Calculated properties

Cd2HfO4 (#12)
functional: AM05
calculated band gap: 1.75 eV

Ga3Al3P2Sb4 (#156), lattice fixed to that of Ga3Al3As2Sb4
functional: PBEsol
calculated band gap: 0.00 eV

MnGa4 (#229), (111) biaxial strain, ε = +1%
functional: HSE06
calculated band gap: 0.00 eV
experiment: unstrained MnGa4 (Im-3m): band gap 0 eV (a metal, no gap)

NaIF2 (#194)
functional: vdW-DF3-opt1
calculated band gap: 0.22 eV

WTe3Se8 (R-3m), at 3 GPa
functional: rVV10
calculated band gap: 0.00 eV

YCuAl (#12)
functional: r2SCAN
calculated band gap: 0.00 eV

Cs2SrZnI2Br4 (#139)
functional: r2SCAN
calculated band gap: 3.02 eV

AgMg2GaS4 (#121), lattice fixed to that of AgCd2GaS4
functional: mTASK
calculated band gap: 3.72 eV

ReWS2Se2 (#8)
functional: HSE06
calculated band gap: 0.00 eV

Ga2AlNP2 (#119), (001) biaxial strain, ε = -2.4%
functional: MN15-L
calculated band gap: 0.87 eV

BaYAgSe3 (Cmcm)
functional: GAM
calculated band gap: 1.58 eV

MgPd2Ag (#225)
functional: HSE03
calculated band gap: 0.00 eV

ZrMoGe4 (#65), lattice fixed to that of WMoGe4
functional: HISS
calculated band gap: 0.00 eV

corundum-type Ga2O3
functional: HSE06
calculated band gap: 4.55 eV
experiment: band gap 5.1 eV (α, corundum)

BeZn3S2Se2 (#35), +1% (001) biaxial strain, out-of-plane dimension fixed
functional: DD-PBE0
calculated band gap: 3.30 eV

ordered Mg0.5Hg0.5Te (#31), 1 GPa
functional: HSE06
calculated band gap: 1.39 eV

AgNO3 (#167), +4.5% shear, axes [0001] and [11-20]
functional: r²SCANh
calculated band gap: 2.95 eV

ordered In0.8Ga0.2P0.8Sb0.2 (#44), 3 GPa
functional: HSE06
calculated band gap: 1.00 eV

Au2Al (#140), lattice fixed to that of Au2In
functional: HSEsol
calculated band gap: 0.00 eV
experiment: unstrained Au2Al (phase not stated): band gap 0 eV (metallic, no gap)

PdNiO2 (R-3m), +0.5% biaxial strain in the (0001) plane
functional: r²SCAN+SOC
calculated band gap: 0.00 eV

ordered MgSe0.5Te0.5 (#123), +2.25% shear, axes [100] and [001]
functional: HSE06
calculated band gap: 1.32 eV

Mg6GeO8 (#225), (001) biaxial strain, ε = -3%
functional: HSE06
calculated band gap: 6.41 eV

ZnInGaGeN4 (#6), lattice fixed to that of ZnInGaSnN4
functional: HISS+SOC
calculated band gap: 1.74 eV

CsRbCu4V2S8 (Pm)
functional: HSE06
calculated band gap: 2.20 eV